| Formula | Symmetry | System | Theory | Remark | Result | experiment |
|---|---|---|---|---|---|---|
| trigonal AgNaCl$_{2}$ | P$\bar{3}$m1, No. 164 | biaxial ε$_{∥}$ = -2.25%, (0001) plane | PET-MAD-S 1.6 (machine-learned potential) | - | E$_{strained}$ − E$_{unstrained}$ 2.646 meV atom⁻¹; ⟨σ$_{∥}$⟩ (tension positive) -0.893 GPa | - |
| cubic CdKF$_{3}$ | - | - | GGA-PBEsol | - | volumetric mass density 4.106 g cm⁻³; mean distance to the closest neighbouring atom 2.374 Å; unit cell dimension a 4.385 Å; mean bond length between the Cd site and its 6 nearest neighbours 2.192 Å | - |
| rocksalt GeS | - | - | MS2 | - | longitudinal wave velocity of the polycrystalline aggregate 5.584 km s⁻¹; transverse acoustic velocity v$_{T}$ in polycrystalline form 3.400 km s⁻¹; Debye temperature from elastic wave velocities 415.7 K | - |
| rhombohedral AlGaO$_{3}$ | R$\bar{3}$, No. 148 | - | r²SCAN | - | calculated energy band gap 4.9 eV | AlGaO3 (alloy, R-3c): band gap 6.45 eV (film, XPS energy-loss onset) |
| tetragonal AlSb | I$\bar{4}$m2, No. 119 | - | GGA-PBEsol | - | atomic volume 23 Å^3/atom | AlSb (F-43m): volume 28.86 Å³/atom (diffraction) |
| tetragonal TlAgSr$_{2}$O$_{4}$ | P4/mmm, No. 123 | - | MACE-MPA-0 (machine-learned potential) | - | atomic volume 20 Å^3/atom | - |
| trigonal Al$_{2}$GaAs$_{3}$ | P3m1, No. 156 | - | r²SCAN | - | atomic volume 23 Å^3/atom | - |
| monoclinic ordered GeSe$_{0.5}$Te$_{0.5}$ | Cm, No. 8 | +2% (010) biaxial strain, out-of-plane dimension fixed | GGA-PBEsol | doubtful | hole conductivity effective mass (directional harmonic mean) 0.108 m0 | - |
| L10 GaTi | P4/mmm, No. 123 | - | WC | - | lowest optical phonon frequency at Γ (imaginary shown as negative) 198.1 cm^-1 | - |
| tetragonal ordered RbCl$_{0.5}$Br$_{0.5}$ | P4/mmm, No. 123 | +3% (001) biaxial strain, out-of-plane dimension fixed | HSE06@PBE | - | calculated lowest direct bandgap 5.152 eV | - |
| orthorhombic Al$_{3}$P$_{2}$As | Imm2, No. 44 | - | PBE+D3+SOC | - | calculated energy band gap 1.5 eV | - |
| cubic NiZrGe | F$\bar{4}$3m, No. 216 | same cell size and shape as TiNiGe | GGA-PBEsol | - | G$_{Hill}$ 114.2 GPa; Young's modulus (Voigt–Reuss–Hill average) 297.2 GPa; elastic tensor component C$_{11}$ 415.9 GPa; elastic tensor component C$_{12}$ 166.3 GPa; elastic tensor component C$_{44}$ 107.6 GPa | - |
| tetragonal SiGa | I$\bar{4}$m2, No. 119 | - | GGA-PBE | - | average DOS within approximately ±0.2 eV of the Fermi level 0.438 states/eV per atom; Fermi velocity averaged over the Fermi surface 11.44 10⁵ m/s | - |
| tetragonal MoRu$_{2}$Si$_{6}$ | I4/mmm, No. 139 | - | r²SCAN | - | atomic volume 13 Å^3/atom | - |
| hexagonal MoP | - | at p = 2.5 GPa | LDA | - | atomic volume 14 Å^3/atom | MoP (P-6m2) at ambient pressure: volume 14.35 Å³/atom (diffraction) |
| cubic Zr$_{3}$N$_{4}$ | I$\bar{4}$3d, No. 220 | - | GGA-PBEsol | - | volumetric mass density 5.025 g cm⁻³; mean distance to the closest neighbouring atom 2.063 Å; unit cell dimension a 7.582 Å; mean bond length between the Zr site and its 4 nearest neighbours 2.063 Å | Zr3N4 (phase not stated): density 5.9 g/cm³ |
| monoclinic Ti$_{2}$BiNaO$_{6}$ | C2/m, No. 12 | - | GGA-PBE | - | minimum distance from Bi to any other atom 2.328 Å | - |
| SnSiO4 | Cmmm | -2% biaxial strain in the (001) plane | SCAN | - | calculated lowest direct bandgap 3.318 eV | - |
| MnVO4 | Pmn21 | - | r²SCAN | - | average DOS within approximately ±0.4 eV of the Fermi level 0.228 states/eV per atom; spin polarisation in the vicinity of the Fermi level 99.86 %; maximum spin magnetic moment on a single atom 2.930 μ_B | - |
| In3AlN4 | Cm | +1.5% biaxial strain in the (001) plane, other dimensions held | HSE06@PBE | - | calculated energy band gap 1.2 eV | - |
| trigonal SnHf$_{2}$O$_{6}$ | P$\bar{3}$m1, No. 164 | at p = 10 GPa | GW (G₀W₀@PBEsol) | - | calculated lowest direct bandgap 4.703 eV | - |
| hexagonal AlGa$_{2}$N$_{3}$ | P6$_{3}$mc, No. 186 | - | PBE+D3(BJ) | - | atomic volume 11 Å^3/atom | - |
| TaVRh2 | P4/mmm | - | PET-OMat-S (machine-learned potential) | - | formation energy -0.4 eV atom⁻¹ | - |
| W2MoS9 | Cmmm | - | GGA-PBE | - | formation energy 0.0 eV atom⁻¹ | - |
| trigonal SnBaCO | P3m1, No. 156 | at p = 1 GPa | SevenNet-0 (machine-learned potential) | - | atomic volume 20 Å^3/atom | - |
| hafnon (HfSiO$_{4}$) | - | under +3.38% shear between [100] and [001] | GGA-PBE | - | lowest optical phonon frequency at Γ (imaginary shown as negative) 143.7 cm^-1 | - |
| orthorhombic ordered Hf$_{0.75}$Zr$_{0.25}$Se$_{2}$ | Amm2, No. 38 | - | GGA-PBEsol | - | formation energy -1.0 eV atom⁻¹ | - |
| MnP-type CrP | Pnma | -4.5% biaxial strain in the (100) plane | GGA-PBE | - | atomic volume 11 Å^3/atom | unstrained CrP (Pnma): volume 12.47 Å³/atom (diffraction) |
| MgO | - | biaxial ε$_{∥}$ = +4.5%, (111) plane | rigid-ion Morse (force field) | - | E$_{strained}$ − E$_{unstrained}$ 36.95 meV atom⁻¹; ⟨σ$_{∥}$⟩ (tension positive) 12.83 GPa | - |
| tetragonal Pb$_{2}$IrMnY$_{2}$ | P$\bar{4}$m2, No. 115 | - | GGA-PBEsol | - | magnetization M 0.6 μB/atom | - |
| monoclinic AlAgSSe | Cc, No. 9 | - | GGA-PBE | - | formation energy -0.7 eV atom⁻¹ | - |
| Ge4S2SeTe | Cm | - | HSE06@PBE | - | calculated lowest direct bandgap 0.625 eV | - |